Ho$_{2}$Si$_{2}$O$_{7}$ (space group P-1, triclinic) was studied in r2SCAN meta-GGA (remark: 4f levels left out), where its band-gap shift per unit pressure equals 30.7 meV/GPa, its computed dE_g/d ln V equals -4.24 eV, its computed dE_g^dir/d ln V equals -4.66 eV and its modulus of hydrostatic compression equals 138 GPa. Within r2SCAN+U+rVV10, pyrochroite MnO$_{2}$H$_{2}$ is found to have a band-gap shift per unit pressure of 43.5 meV/GPa, a computed dE_g/d ln V of -2.34 eV, a computed dE_g^dir/d ln V of -2.63 eV, a relative change in magnetic moment per unit volumetric strain, (dM/M)/(dV/V) of 0.04 and a modulus of hydrostatic compression of 53.8 GPa. Experimentally, it has a bulk modulus of 41 GPa (powder, neutron diffraction under pressure). AgAsF$_{7}$ (space group Pnma, orthorhombic) was studied in r2SCAN meta-GGA, where its band-gap shift per unit pressure equals 11.0 meV/GPa, its computed dE_g/d ln V equals -0.28 eV, its computed dE_g^dir/d ln V equals -0.79 eV, its relative change in magnetic moment per unit volumetric strain, (dM/M)/(dV/V) equals -0.56 and its modulus of hydrostatic compression equals 25.3 GPa. C$_{5}$H$_{11}$O$_{6}$P (space group P-1, triclinic) was studied in r2SCAN+rVV10, where its band-gap shift per unit pressure equals 83.7 meV/GPa, its computed dE_g/d ln V equals -1.03 eV, its computed dE_g^dir/d ln V equals -1.25 eV and its modulus of hydrostatic compression equals 12.3 GPa. Within r2SCAN meta-GGA, SrSn3O4 (space group P-62c) is found to have a band-gap shift per unit pressure of -94.4 meV/GPa, a computed dE_g/d ln V of 3.98 eV, a computed dE_g^dir/d ln V of 3.98 eV and a modulus of hydrostatic compression of 42.2 GPa. Bi$_{4}$O$_{9}$B$_{2}$ (space group P2$_{1}$/c, monoclinic) was studied in r2SCAN meta-GGA, where its band-gap shift per unit pressure equals 1.0 meV/GPa, its computed dE_g/d ln V equals -0.07 eV, its computed dE_g^dir/d ln V equals -0.07 eV and its modulus of hydrostatic compression equals 73.6 GPa. Within r2SCAN meta-GGA, MnCo$_{5}$Se$_{8}$ (space group F-43m, cubic) is found to have a band-gap shift per unit pressure of -18.6 meV/GPa, a computed dE_g/d ln V of 1.64 eV, a computed dE_g^dir/d ln V of 0.96 eV, a relative change in magnetic moment per unit volumetric strain, (dM/M)/(dV/V) of 0.55 and a modulus of hydrostatic compression of 88.3 GPa. Within r2SCAN meta-GGA, In$_{2}$Zn$_{2}$O$_{5}$ (space group R3m, rhombohedral) is found to have a band-gap shift per unit pressure of 19.2 meV/GPa, a computed dE_g/d ln V of -2.94 eV, a computed dE_g^dir/d ln V of -2.94 eV and a modulus of hydrostatic compression of 153 GPa. orthorhombic InLaO$_{3}$ was studied in r2SCAN meta-GGA, where its band-gap shift per unit pressure equals 45.9 meV/GPa, its computed dE_g/d ln V equals -7.28 eV, its computed dE_g^dir/d ln V equals -7.28 eV and its modulus of hydrostatic compression equals 159 GPa. Within r2SCAN meta-GGA, AuBiO$_{3}$ (space group Pbcm, orthorhombic) is found to have a band-gap shift per unit pressure of 2.3 meV/GPa, a computed dE_g/d ln V of -0.18 eV, a computed dE_g^dir/d ln V of 0.79 eV and a modulus of hydrostatic compression of 78.2 GPa. Within r2SCAN+U, InNiSr$_{3}$O$_{6}$ (space group C2/c, monoclinic) is found to have a band-gap shift per unit pressure of 0.6 meV/GPa, a computed dE_g/d ln V of -0.07 eV, a computed dE_g^dir/d ln V of -0.09 eV, a relative change in magnetic moment per unit volumetric strain, (dM/M)/(dV/V) of 0.89 and a modulus of hydrostatic compression of 118 GPa. Within r2SCAN+rVV10, Rb6HgS4 (space group P63mc) is found to have a band-gap shift per unit pressure of 48.1 meV/GPa, a computed dE_g/d ln V of -1.07 eV, a computed dE_g^dir/d ln V of -1.06 eV and a modulus of hydrostatic compression of 22.3 GPa.